Calculated properties

ScNbC2 (R-3m), +0.5% biaxial strain in the (0001) plane by PBE => strain normal to the (0001) plane -0.290 %
GaInPAs (R3m, No. 160), -1% biaxial strain in the (0001) plane by PBEsol => energy relative to the unstrained cell 2.161 meV/atom, mean in-plane stress, positive in tension -1.403 GPa
TaGa (Cmmm, No. 65), +3% uniaxial strain along [010] by LDA => volume 16 Å³ per atom
PtCo3Fe2 (Cmmm, No. 65), -0.8% biaxial strain in the (100) plane by PET-OMat-S (machine-learned potential) => volume 12 Å³ per atom
Cu6MnO4 (P42/nmc) by PBE+U => net magnetic moment 0.5 μB per atom
SnZrBa2O6 (Fm-3m, No. 225) by PBE => volume 15 Å³ per atom
Al2TeSe (Cm, No. 8) by PBE+D3(BJ) => volume 28 Å³ per atom
β-TaNO (P2_1/c, No. 14) by PBE => calculated smallest direct gap 2.194 eV [experiment: smallest direct gap = 2.67 eV (powder, optical)]
NiPtCoMn (Pmmm, No. 47), +3% biaxial strain in the (001) plane by vdW-DF2 => density of states within about 0.2 eV of the Fermi level 1.085 states/eV per atom, mean Fermi velocity 2.948 10⁵ m/s, spin polarisation near the Fermi level -59.09 %, largest spin moment on one atom 3.716 μB, energy relative to the unstrained cell 9.728 meV/atom, mean in-plane stress, positive in tension 3.438 GPa
Ga4SeS3 (P3m1, No. 156), -2.4% biaxial strain in the (0001) plane, other dimensions held by PBE+D3(BJ) (remark: without LO-TO splitting) => highest zone-center phonon frequency 366 cm⁻¹
MnAl (Pm-3m), on the lattice of MnFe by PET-OMat-S (machine-learned potential) => bulk modulus 259 GPa
Janus SnSSe (P3m1, No. 156) by r²SCAN+D3(BJ)-ATM => formation energy -0.5 eV per atom
Na2Zn2SiSe (P4mm) by r2SCAN (remark: doubtful: it includes the strain energy of another functional's geometry) => formation energy -0.4 eV per atom
NiAuSeTe (R3m, No. 160), at 12 GPa by PBE (remark: doubtful: the average over energy may be far from the value at the Fermi level itself, and can even change the other way) => density of states within about 0.2 eV of the Fermi level 0.534 states/eV per atom
calcium nitride bromide (Ca2NBr) (R-3m, No. 166), +0.75% biaxial strain in the (0001) plane by rev-vdW-DF2 => energy relative to the unstrained cell 0.997 meV/atom, mean in-plane stress, positive in tension 1.086 GPa
W2SSe3, 2D sheet, +1.6% uniaxial strain in its plane, at right angles to a shortest lattice vector by TPSS => mean electron effective mass 0.36 electron masses
Zn4MgO5 (I-4, No. 82), +2% biaxial strain in the (001) plane, other dimensions held by PBEsol => mean distance to the nearest neighbour 1.998 Å, shortest distance from Zn to its first shell of neighbours 1.998 Å, longest distance from Zn to its first shell of neighbours 2.005 Å
Zr2Pb2N3I3 (Pmm2, No. 25) by PBE => volume 28 Å³ per atom
bismuth tellurium chloride (BiTeCl), 2D sheet, -1.6% uniaxial strain along a shortest lattice vector by PBEsol => energy relative to the unstrained cell 1.543 meV/atom, uniaxial stress, positive in tension -0.483 N/m
Nb2ScNaO6 (P4/mmm, No. 123) by PBE => lattice constant a 3.990 Å, lattice constant c 7.926 Å, density 4.604 g/cm³, mean distance to the nearest neighbour 2.142 Å
TiSiC2 (P3m1), on the lattice of ZrSiC2 by PBEsol => mean electron effective mass 0.94 electron masses
Al2In2S5O (C2, No. 5) by PBEsol => lattice constant a 10.73 Å, lattice constant b 6.114 Å, lattice constant c 6.413 Å, density 4.303 g/cm³, mean distance to the nearest neighbour 2.249 Å, β of the conventional cell 122.5 °
GeSi3O8 (Cmmm, No. 65) by PBE => lattice constant a 6.046 Å, lattice constant b 6.098 Å, lattice constant c 5.500 Å, density 4.666 g/cm³, mean distance to the nearest neighbour 1.791 Å, shortest distance from Si to its first shell of neighbours 1.773 Å
CoZnTe2 (P-3m1), +0.75% uniaxial strain along [11-20] by AM05 => density of states within about 0.2 eV of the Fermi level 0.686 states/eV per atom, mean Fermi velocity 4.482 10⁵ m/s, energy relative to the unstrained cell 0.215 meV/atom, uniaxial stress, positive in tension 0.551 GPa